chalcostibite copper antimony disulfide in Pnma, at 6 GPa / DFT (PBEsol) (remark: without LO-TO splitting) / maximum zone-center phonon frequency (no LO-TO splitting) 385 cm-1 [expt.: CuSbS2 (orthorhombic chalcostibite, Pnma): highest zone-centre phonon = 332 cm⁻¹ (film, Raman spectroscopy)]
hexagonal yttrium disilicide, +1.2% [1-100] uniaxial strain / r2SCAN meta-GGA / lattice parameter a 4.093 Å / c lattice constant 4.005 Å / theoretical density 4.225 g/cm^3 / mean NN distance 2.579 Å / minimum first-shell distance around Y 3.057 Å / maximum first-shell Y–neighbour separation r_max 3.128 Å [expt.: unstrained YSi2 (AlB2 type, P6/mmm): a = 3.85, c = 4.14 Å; unstrained YSi2 (hexagonal, P6/mmm): density = 4.265 g/cm³ (X-ray)]
Ti4RuAlC2 in P-6m2 / PET-OMat-S (machine-learned potential) / formation energy from the elements -0.66 eV/atom
Mg2SnGeP4 in I-4 / DFT (PBEsol) / average volume per atom 23.4 Å³ per atom
WNi3In2 in P4/mmm, on the lattice of WNi3Mg2 / DFT (PBEsol) / DOS near EF (about ±0.2 eV) 0.648 states/eV per atom
RaSrBr4 in R-3m, biaxial ε∥ = +1%, (0001) plane / HSE06 hybrid DFT / calculated min. direct gap 5.530 eV
ZnInAsSe in R3m, biaxial ε∥ = +1%, (0001) plane / r2SCAN+D3(BJ) / calculated Eg 0.59 eV
ordered Sn0.5Si0.5O2 in Cmmm / revPBE0 / calculated Eg 4.90 eV
Pb3CdTe4 in Pmmm, biaxial ε∥ = -1%, (001) plane / HSE06 hybrid DFT / E_strained − E_unstrained 1.774 meV/atom / average in-plane stress (tensile positive) -0.882 GPa
Ca2AlTaO6 in R-3 / DD-r2SCANH / calculated Eg 6.88 eV
Hf3ZrZn2In2 in I4mm / HISS / calculated Eg 0.00 eV
L12 CrPd3 in Pm-3m, shear strain of +2.25% between the [110] and [001] directions / DFT (PBEsol) (remark: not the ground state) / DOS near EF (about ±0.2 eV) 1.312 states/eV per atom / mean carrier speed at the Fermi energy 2.577 10⁵ m/s / spin polarization near the Fermi level 58.00 % / maximum local spin moment 2.689 μ_B / E_strained − E_unstrained 2.655 meV/atom / shear stress σs 2.672 GPa
TiMoSSe3 in P3m1, -0.8% biaxial strain in the (0001) plane / r2SCAN+D3(BJ) / lattice strain Δd/d0 of the (0001) planes 0.362 %
WTi3Si2Ge2 in Pmmm / DFT (PBEsol) / formation energy from the elements -0.37 eV/atom
Fr2Ag3Cl5 in C2/m, in the unit cell of Fr2Na3Cl5 / HSE06 hybrid DFT / calculated min. direct gap 3.652 eV
ordered Co2Ge0.5Si0.5 in P4/mmm / AM05 / calculated Eg 0.00 eV
Mg2Cd2SeTe3 in Amm2 / PET-OMat-S (machine-learned potential) / Hill-averaged shear modulus GH 12.95 GPa / modulus of elasticity (Hill average) 34.72 GPa / Hill-averaged Poisson ratio 0.341 / speed of sound (longitudinal, polycrystalline) 3.435 km/s / transverse acoustic velocity vT in polycrystalline form 1.687 km/s / Debye temperature from elastic wave velocities 174.9 K
Ag4Ta2AsPO12 in P1 / DFT (PBEsol) / Hill-averaged shear modulus GH 23.09 GPa / modulus of elasticity (Hill average) 62.08 GPa / highest Gamma-point phonon wavenumber of the calculated cell 1025 cm-1 / ΔE_mix vs. P-1 Ag2TaAsO6 and P-1 Ag2TaPO6 2.508 meV/atom / Hill-averaged Poisson ratio 0.344 / speed of sound (longitudinal, polycrystalline) 3.873 km/s
YNiSi in P4/nmm / PET-OMat-S (machine-learned potential) / average volume per atom 17.7 Å³ per atom
Cd2GaBiO6 in R3, in the unit cell of Cd2AlBiO6 / PBE0+SOC / lowest ω_opt(Γ) (< 0 if imaginary) 95.18 cm-1
Y2Ge2O7 in C2/m / mBEEF / formation energy from the elements -2.94 eV/atom
GeBi2Te4 in R-3m, -2.4% [1-100] uniaxial strain / r2SCAN+rVV10 / lowest ω_opt(Γ) (< 0 if imaginary) 27.03 cm-1
CaMgPH in R-3m, biaxial ε∥ = +1%, (11-20) plane / r2SCAN meta-GGA / average volume per atom 18.8 Å³ per atom
ZrTaAs2 in P-6m2 / PET-OMat-S (machine-learned potential) (remark: without LO-TO splitting) / maximum zone-center phonon frequency (no LO-TO splitting) 255 cm-1
LaRhP in I41md, -1.6% uniaxial strain along [110] / HSE06 hybrid DFT / DOS near EF (about ±0.2 eV) 0.387 states/eV per atom / E_strained − E_unstrained 1.984 meV/atom / uniaxial tensile stress (negative in compression) -2.050 GPa
GaGeSb in R-3m / r2SCAN+SOC / formation energy from the elements -0.06 eV/atom
RbMgH2F in P4/mmm, +0.75% [110] uniaxial strain / PET-OMAD-S (machine-learned potential) / average volume per atom 13.6 Å³ per atom
BaMnO2 in Cmcm / HSE06 hybrid DFT / formation energy from the elements -2.11 eV/atom
TiPd in P4/mmm / HSE06 hybrid DFT / average volume per atom 15.6 Å³ per atom [expt.: TiPd (Pm-3m): volume = 16.08 Å³/atom (diffraction)]
In2Al5Sb4As3 in R3m, at 3 GPa / HSE06 hybrid DFT / average volume per atom 26.8 Å³ per atom
CaPtGeSi2 in I4mm / r2SCAN meta-GGA / lattice parameter a 4.284 Å / c lattice constant 9.999 Å / theoretical density 6.587 g/cm^3 / mean NN distance 2.567 Å
Ag2Hg2P2Se5S3 in P1 / PET-OMAD-S+D3(BJ) (machine-learned potential) / average volume per atom 21.6 Å³ per atom